DFT results

Compound  Space group  experiment  Functional  Result
Li3LuBi2  P-3m1  -  HSE06 hybrid DFT  calculated minimum direct band gap 0.93 eV; theoretical density 7.72 g/cm^3; decomposition energy (negative if stable) -18 meV atom⁻¹
LuTaO3(TeO3)  Pna2_1  -  r2SCANh  calculated electronic band gap 4.1 eV
intermetallic ScPtZn2  Pmmn  -  r2SCAN meta-GGA  atomic volume 16 Å^3/atom
Mo5Si2N8  R3m  -  r2SCAN meta-GGA  net magnetic moment μ 0.0 μB per atom
lithium nickel zinc hydride (LiNi2ZnH6)  R3  -  r2SCAN meta-GGA  theoretical density 4.73 g/cm^3; cohesion energy 2.71 eV per atom; density of states at the Fermi energy 0.148 per eV per atom
SbBrF2  C2  -  r2SCAN+D4  formation enthalpy -1.9 eV per atom
potassium copper zirconium telluride (KCuZrTe3)  Cmcm  -  r2SCAN+rVV10  theoretical density 5.53 g/cm^3; decomposition energy (negative if stable) -31 meV atom⁻¹; cohesion energy 4.04 eV per atom; density of states at the Fermi energy 0.05 per eV per atom
Ca(OH)Br  P63mc  -  rev-vdW-DF2  theoretical density 3.31 g/cm^3; decomposition energy (negative if stable) -59 meV atom⁻¹
strontium lead tungsten oxide (SrPb2WO6)  R3  -  r2SCAN+rVV10  atomic volume 15 Å^3/atom
EuCN2  R-3m  -  GGA-PBE  atomic volume 17 Å^3/atom
strontium manganese indium oxide (Sr2MnInO5)  Ima2  -  r2SCAN meta-GGA  formation enthalpy -2.5 eV per atom
lithium thallium magnesium telluride (LiTlMgTe2)  I-4m2  -  HSE06 hybrid DFT  calculated electronic band gap 2.2 eV
rhodium beryllium germanide (Rh5Be4Ge)  P4/nmm  -  r2SCAN meta-GGA  net magnetic moment μ 0.0 μB per atom
brownmillerite Ca2FeAlO5  -  formation enthalpy = -5080 kJ/mol for Ca4Al2Fe2O10 (298 K)  r2SCAN meta-GGA  formation enthalpy -2.9 eV per atom
rubidium niobium vanadium hydride (Rb2NbVH6)  P-3m1  -  r2SCAN+rVV10  formation enthalpy -0.2 eV per atom
LaHfN2  P4/nmm  -  r2SCAN meta-GGA  atomic volume 16 Å^3/atom
barium silver rhenium oxide (Ba2AgReO6)  R-3  -  r2SCAN meta-GGA  theoretical density 7.34 g/cm^3; decomposition energy (negative if stable) -9 meV atom⁻¹; cohesion energy 5.36 eV per atom
barium phosphide (Ba3P14)  P-1  Ba3P14 (P21/c): volume = 24.94 Å³/atom (diffraction)  r2SCAN+rVV10  atomic volume 29 Å^3/atom
indium aluminum phosphide (InAlP2)  Cm  -  HSEsol  net magnetic moment μ 0.0 μB per atom
KB2F7  P-42_1m  -  GGA-PBE  formation enthalpy -2.9 eV per atom
bcc Sb  -  Sb (R-3m): volume = 29.99 Å³/atom (78 K, diffraction)  GGA-PBE  atomic volume 27 Å^3/atom
RbMn3CrS4  P2  -  r2SCAN meta-GGA  atomic volume 25 Å^3/atom
Ag3CrO4F  P-43m  -  r2SCAN meta-GGA  net magnetic moment μ 0.0 μB per atom
manganese cobalt rhodium antimonide (Mn2Co2RhSb)  P4mm  -  r2SCAN meta-GGA  formation enthalpy -0.3 eV per atom